When a (10-10)-oriented surface of wurtzite BeO (14.0 Å thick layer) is calculated with HSE06@PBE, the calculated minimum direct energy gap is 7.422 eV. Experimentally, bulk BeO (wurtzite, P63mc) has a band gap of 10.6 eV.
When rhombohedral InS in R3m is calculated with HSE06@PBE, the calculated minimum direct energy gap is 1.300 eV. Measurements on InS (Pnnm) find a smallest direct gap of 2.44 eV (single crystal, 300 K, optical measurements).